Within r2SCAN+rVV10, NaBiSeS [R3m] is found to have a shear modulus of 27.1 GPa, a Young's modulus of 67.4 GPa, a Poisson ratio of 0.24, a density of 5.72 g/cm³, a hydrostatic bulk modulus of 42.9 GPa and a universal anisotropy index of 0.59. Within r2SCAN meta-GGA, tantalum digermanide (TaGe2) [I4/mmm] is found to have a shear modulus of 134 GPa, a Young's modulus of 316 GPa, a Poisson ratio of 0.18, a density of 11.2 g/cm³, a hydrostatic bulk modulus of 162 GPa and a universal anisotropy index of 0.61. Experimentally, TaGe2 (CrSi2 type, P6222) has a density of 11.392 g/cm³ (X-ray density). Ti8Ga2C3N3 [P-3m1] was studied in r2SCAN meta-GGA, where its shear modulus equals 149 GPa, its Young's modulus equals 357 GPa, its Poisson ratio equals 0.20, its density equals 5.40 g/cm³, its hydrostatic bulk modulus equals 199 GPa and its universal anisotropy index equals 0.03. ZrP2S7 [Fddd] was studied in r2SCAN+rVV10, where its shear modulus equals 14.4 GPa, its Young's modulus equals 34.7 GPa, its Poisson ratio equals 0.20, its density equals 2.62 g/cm³, its hydrostatic bulk modulus equals 17.9 GPa and its universal anisotropy index equals 1.3. Within r2SCAN meta-GGA, Na2InF5 [Cmcm] is found to have a shear modulus of 13.8 GPa, a Young's modulus of 37.3 GPa, a Poisson ratio of 0.35, a density of 3.30 g/cm³, a hydrostatic bulk modulus of 39.1 GPa and a universal anisotropy index of 3.4. LiW6CCl18 [P1] was studied in r2SCAN+U, where its shear modulus equals 8.2 GPa, its Young's modulus equals 20.0 GPa, its Poisson ratio equals 0.22, its density equals 4.54 g/cm³, its hydrostatic bulk modulus equals 11.6 GPa and its universal anisotropy index equals 0.34. Within r2SCAN meta-GGA, Nb2Fe3Sn [P6_3/mmc] is found to have a shear modulus of 70.0 GPa, a Young's modulus of 183 GPa, a Poisson ratio of 0.31, a density of 8.59 g/cm³, a hydrostatic bulk modulus of 157 GPa and a universal anisotropy index of 0.29. Within r2SCAN meta-GGA, Mg4Pd2GaAl [P-6m2] is found to have a shear modulus of 44.8 GPa, a Young's modulus of 113 GPa, a Poisson ratio of 0.27, a density of 4.69 g/cm³, a hydrostatic bulk modulus of 77.9 GPa and a universal anisotropy index of 0.15. Within r2SCAN meta-GGA, Mg3AsN [P4/mbm] is found to have a shear modulus of 78.1 GPa, a Young's modulus of 184 GPa, a Poisson ratio of 0.17, a density of 3.61 g/cm³, a hydrostatic bulk modulus of 94.0 GPa and a universal anisotropy index of 0.08. ZrRuRhGa [F-43m] was studied in r2SCAN meta-GGA, where its shear modulus equals 98.2 GPa, its Young's modulus equals 254 GPa, its Poisson ratio equals 0.29, its density equals 9.86 g/cm³, its hydrostatic bulk modulus equals 206 GPa and its universal anisotropy index equals 0.00. erbium phosphate (ErPO4) [I4_1/amd] was studied in r2SCAN meta-GGA, where its shear modulus equals 73.2 GPa, its Young's modulus equals 191 GPa, its Poisson ratio equals 0.30, its density equals 6.24 g/cm³, its hydrostatic bulk modulus equals 158 GPa and its universal anisotropy index equals 2.7. When it is measured, the bulk modulus is 168 GPa. TbGa3 [Pm-3m] was studied in r2SCAN meta-GGA, where its shear modulus equals 42.6 GPa, its Young's modulus equals 107 GPa, its Poisson ratio equals 0.26, its density equals 7.99 g/cm³, its hydrostatic bulk modulus equals 74.3 GPa and its universal anisotropy index equals 0.00. Within r2SCAN meta-GGA, Y3CuAu3 [Imm2] is found to have a shear modulus of 19.3 GPa, a Young's modulus of 53.9 GPa, a Poisson ratio of 0.40, a density of 9.74 g/cm³, a hydrostatic bulk modulus of 85.9 GPa and a universal anisotropy index of 1.1. AuInZrS3 [Cmcm] was studied in r2SCAN meta-GGA, where its shear modulus equals 28.3 GPa, its Young's modulus equals 73.3 GPa, its Poisson ratio equals 0.29, its density equals 6.05 g/cm³, its hydrostatic bulk modulus equals 54.9 GPa and its universal anisotropy index equals 0.87. Within r2SCAN+rVV10, ordered Mg0.5Cd0.5Se0.5S0.5 [P3m1] is found to have a shear modulus of 16.2 GPa, a Young's modulus of 44.4 GPa, a Poisson ratio of 0.37, a density of 4.04 g/cm³, a hydrostatic bulk modulus of 56.7 GPa and a universal anisotropy index of 0.16. Within r2SCAN meta-GGA, SrMnSi [P4/nmm] is found to have a shear modulus of 36.4 GPa, a Young's modulus of 86.7 GPa, a Poisson ratio of 0.19, a density of 4.03 g/cm³, a hydrostatic bulk modulus of 46.1 GPa and a universal anisotropy index of 0.73.